First-principles data

Q: What does DFT (r2SCAN) give for Bi2WO6 (C2/m)?
A: The volume per atom is 13.9 Å3/atom.
Measurements on it find a volume of 14.40 Å³/atom (diffraction).

Task: estimate the r2SCAN+D3(BJ)-ATM result for In on the Sn site in Sn2Pd9V (P4/mmm) (1 in 4).
Answer: mean density of states in a window of roughly ±0.4 eV centred on E_F 0.514 states/eV per atom, spin polarisation of the electronic states near the Fermi level 29.18 % and maximum site-projected spin moment 1.561 Bohr magnetons

Q: What does RS-DDH give for GaHgTeI (P3m1)?
A: The calculated band gap is 1.61 eV.

Task: estimate the HSEsol result for the (001) AuZr8 surface (I4/mmm) (4.2 Å film).
Answer: electron work function 3.69 eV